Simulation summary

| formula | space group | system | lab value | theory | remark | result |
|---|---|---|---|---|---|---|
| La2 O7 Sc1 Ta1 | Cmmm, orthorhombic | - | - | DFT-PBE | doubtful | electron effective mass 1.94 electron masses |
| Li2CuBi | Fm-3m | at 8 GPa | - | PET-MAD-S 1.6 (machine-learned potential) | - | volume 14.6 Å³ per atom |
| Ta2MoOs | Fm-3m | - | - | PET-OMat-S (machine-learned potential) | - | longitudinal speed of sound in a polycrystal 5.082 km/s; transverse speed of sound in a polycrystal 2.752 km/s; elastic Debye temperature 359.5 K |
| Au2 Hf1 Li1 | Fm-3m, cubic | 2 GPa | - | PET-OMat-S (machine-learned potential) | - | volume 17.4 Å³ per atom |
| Mg1 O3 Zn2 | Cm, monoclinic | ordering with Cm symmetry, 39% of pairs unlike | Mg1 O3 Zn2 (alloy, P63mc): band gap = 3.99 eV (film, optical transmission) | DFT-PBEsol | - | computed band gap 1.41 eV |
| LiAgSn | P63/mmc | - | - | DFT-PBE | - | density 6.403 g/cm³; mean distance to the nearest neighbour 2.860 Å; lattice constant a 4.782 Å; lattice constant c 6.116 Å; mean distance from the Ag site to its 11 nearest neighbours 3.030 Å |
| Al1 In1 O3 | - | sheet, same cell size and shape as GaAlO3 | - | DFT-PBE | - | lowest optical phonon at the zone centre (negative if imaginary) -28.70 cm⁻¹ |
| rutile-type SiO2 | - | 8 GPa | SiO2 (P42/mnm) at ambient pressure: optical gap = 8.75 eV (single crystal, 290 K, optical absorption threshold) | GW (G0W0@PBE) | - | computed band gap 8.34 eV |
| Y2BiTaO7 | Imma | - | - | MACE-MPA-0 (machine-learned potential) | - | formation energy -2.99 eV per atom |
| Al4 C2 Si1 | R3m, rhombohedral | - | - | DFT (LDA) | - | lattice constant a 3.206 Å; lattice constant c 31.93 Å; density 2.804 g/cm³; mean distance to the nearest neighbour 2.097 Å |
| trirutile-type NiTa2O6 | - | - | volume = 11.33 Å³/atom (diffraction) | PBE+U | - | volume 11.7 Å³ per atom |
| 4H-Au | P63/mmc, hexagonal | - | Au (Fm-3m): volume = 16.96 Å³/atom (diffraction) | DFT-PBEsol | - | volume 17.0 Å³ per atom |
| La1 Ru1 Si1 | P4/nmm, tetragonal | -4.5% equibiaxial strain in (001) | unstrained La1 Ru1 Si1 (P4/nmm): volume = 20.92 Å³/atom (diffraction) | DFT-PBEsol | - | volume 19.9 Å³ per atom |
| Ag6 Al1 Sb1 | Pmm2, orthorhombic | - | - | DFT-PBE | - | lattice constant a 4.778 Å; lattice constant b 6.039 Å; lattice constant c 5.145 Å; density 8.903 g/cm³; mean distance to the nearest neighbour 2.898 Å; shortest distance from Al to its first shell of neighbours 2.883 Å |
| Ca1 Mn1 Sb2 | I4/mmm, tetragonal | 8 GPa | - | DFT (r2SCAN) | - | largest spin moment on one atom 3.898 μB |
| YInGa2N4 | Pmmm | - | - | DFT-PBE | - | computed band gap 0.00 eV |
| Li3 Pb1 | Fm-3m, cubic | - | - | DFT-PBE | - | lowest optical phonon at the zone centre (negative if imaginary) 190.8 cm⁻¹ |
| Au2 Tl1 Y1 | Fm-3m, cubic | 1 GPa | - | DFT (r2SCAN) | without LO-TO splitting | highest zone-center phonon 127 cm⁻¹ |
| 2H-MoTe2 | P63/mmc, hexagonal | - | smallest direct gap = 1.06 eV (roughly, as the A exciton's energy, at an unstated temperature, by spectroscopic ellipsometry, on exfoliated multilayer flakes) | HSE06@PBE | - | computed smallest direct gap 1.465 eV |
| Ga2 Pt1 Zr6 | P-62m, hexagonal | - | - | revPBE | - | density of states within about 0.2 eV of the Fermi level 1.066 states/eV per atom |
| W4SSe7 | P3m1 | -1% biaxial strain in the (0001) plane | - | PBE+D3(BJ) | - | lattice constant a 3.227 Å; lattice constant c 25.49 Å; density 9.536 g/cm³; mean distance to the nearest neighbour 2.507 Å; shortest distance from S to its first shell of neighbours 2.416 Å; longest distance from S to its first shell of neighbours 2.416 Å |
| ordered Ta0.5Nb0.5O2 | Cmmm, orthorhombic | - | - | DFT-PBEsol | - | longest distance from Nb to its first shell of neighbours 2.073 Å |
| Na2 Os1 Se4 | P-62m, hexagonal | - | - | DFT-PBEsol | - | density of states within about 0.4 eV of the Fermi level 0.725 states/eV per atom |
| Au3 Cu3 Sn2 | Amm2, orthorhombic | - | - | PET-OMat-S (machine-learned potential) | - | lowest optical phonon at the zone centre (negative if imaginary) 21.17 cm⁻¹ |
| Fe3CoMnNi | P4mm | +1.2% shear strain between [001] and [110] | - | optB88-vdW | doubtful | density of states within about 0.2 eV of the Fermi level 1.229 states/eV per atom; spin polarisation near the Fermi level 14.67 %; largest spin moment on one atom 2.119 μB |
| Hf1 O6 Pb1 Ti2 | P4/mmm, tetragonal | - | - | optB88-vdW | - | density of states within about 0.2 eV of the Fermi level 0.285 states/eV per atom |
| HgZnS2 | R3m | +3% biaxial strain in the (0001) plane | - | Stillinger-Weber (force field) | - | energy relative to the unstrained cell 16.47 meV/atom; mean in-plane stress, positive in tension 3.868 GPa |
| Ba2 Cl1 P1 | R-3m, rhombohedral | under uniaxial strain of +3% in the [1-100] direction | - | DFT (LDA) | - | lowest optical phonon at the zone centre (negative if imaginary) 75.28 cm⁻¹ |
| Ca1 Ni5 Sr1 Zn5 | Cmm2, orthorhombic | under uniaxial strain of +1.5% in the [100] direction | - | DFT (LDA) | - | volume 14.7 Å³ per atom |
| La1 Nb1 O6 Pb2 | Amm2, orthorhombic | -1.5% equibiaxial strain in (001) | - | HSE06@PBE | - | computed band gap 3.92 eV |
| Ge1 Hf1 O8 Si2 | I-4m2, tetragonal | -2% equibiaxial strain in (001) | - | DFT-PBEsol | - | lattice constant a 6.265 Å; lattice constant c 6.091 Å; density 6.046 g/cm³; mean distance to the nearest neighbour 1.696 Å; shortest distance from Hf to its first shell of neighbours 2.011 Å; longest distance from Hf to its first shell of neighbours 2.280 Å |
| ordered Zn0.5Cd0.5SnO3 | Cm, monoclinic | - | - | DFT-PBE | - | electron effective mass 0.22 electron masses |